Calculated properties

- Ga2TeS2 (I41md): HSE06 theoretical smallest direct gap 3.16 eV, theoretical SOC-corrected band gap 2.94 eV
- PbPr₂Se₄ (I-42d): HSE06 (remark: 4f levels left out) theoretical smallest direct gap 2.41 eV, theoretical SOC-corrected band gap 2.05 eV
- Lu₂MgTe₄ (Fd-3m): HSE06 theoretical smallest direct gap 1.40 eV, theoretical SOC-corrected band gap 1.07 eV
- YWN₃ (C2/c): HSE06 theoretical smallest direct gap 3.54 eV
- Cu₂GaAlSe₄ (I-4): HSE06 theoretical smallest direct gap 1.79 eV, ρ 5.08 g/cm^3, energy above the lowest-energy combination of other phases 1 meV atom⁻¹
- melilite-type K₂CoV₂O₇: r²SCAN+U theoretical smallest direct gap 2.78 eV
- delafossite CuGaO₂: r²SCANh theoretical smallest direct gap 3.35 eV, ρ 6.34 g/cm^3, energy above the lowest-energy combination of other phases -20 meV atom⁻¹; vs expt.: density 6.034 g/cm³ (X-ray); CuGaO2 (Pna21): band gap 1.47 eV (powder, diffuse reflectance absorption edge)
- Ba₃CdTa₂O₉ (P-3m1): HSE06 theoretical smallest direct gap 5.32 eV, theoretical SOC-corrected band gap 5.02 eV, ρ 7.86 g/cm^3, energy above the lowest-energy combination of other phases -43 meV atom⁻¹
- RhSbSe (P2₁3): HSE06 theoretical smallest direct gap 1.56 eV, ρ 8.54 g/cm^3, energy above the lowest-energy combination of other phases -137 meV atom⁻¹; vs expt.: density 8.56 g/cm³ (pyrite type, 298 K, ordered, X-ray density)
- Li₃InO₃ (P-31c): HSE06 theoretical smallest direct gap 4.77 eV, theoretical SOC-corrected band gap 4.74 eV
- Hg5In2S8 (I-4m2): HSE06 theoretical smallest direct gap 1.30 eV, theoretical SOC-corrected band gap 1.28 eV
- Zn2SnGeN4 (Pmn21): HSE06 theoretical smallest direct gap 1.98 eV, theoretical SOC-corrected band gap 1.98 eV, ρ 6.36 g/cm^3, energy above the lowest-energy combination of other phases 25 meV atom⁻¹
- Mg(AsF₆)₂ (P-4m2): HSE06+D3 theoretical smallest direct gap 7.87 eV, theoretical SOC-corrected band gap 7.80 eV, ρ 3.23 g/cm^3, energy above the lowest-energy combination of other phases 141 meV atom⁻¹
- K₆BaBr₈ (Fm-3m): HSE06 theoretical smallest direct gap 5.76 eV
- PrInTe₂ (R-3m): HSE06 (remark: 4f levels left out) theoretical smallest direct gap 1.17 eV
- Sr₂Ti₃O₈ (C2/m): HSE06 theoretical smallest direct gap 4.67 eV
- Sr₂La₈GeSi₅O₂₆ (P1): HSE06 theoretical smallest direct gap 6.27 eV, theoretical SOC-corrected band gap 6.27 eV
- ZnZrN₂ (I4₁/amd): HSE06 theoretical smallest direct gap 2.50 eV, theoretical SOC-corrected band gap 1.73 eV
- Ag₂InGaTe₄ (I-4): r2SCAN theoretical smallest direct gap 0.65 eV; vs expt.: AgGa0.5In0.5Te2 (alloy, I-42d): band gap 1.14 eV (film, optical absorption)
- CdAl₄As₃PSe (R3m): HSE06 theoretical smallest direct gap 2.43 eV
- Zn₂As₂O₇ (C2/c): HSE06 theoretical smallest direct gap 4.18 eV
- InGaO₃ (Ibca): HSE06 theoretical smallest direct gap 3.13 eV; vs expt.: InGaO3 (β-Ga2O3 type, C2/m): band gap 3.3 eV (approximate)
- Ba₂P₂S₅ (Pca2₁): HSE06 theoretical smallest direct gap 2.35 eV, theoretical SOC-corrected band gap 2.33 eV
- Bi2MgTe4 (R-3m): HSE06 theoretical smallest direct gap 1.36 eV, theoretical SOC-corrected band gap 0.36 eV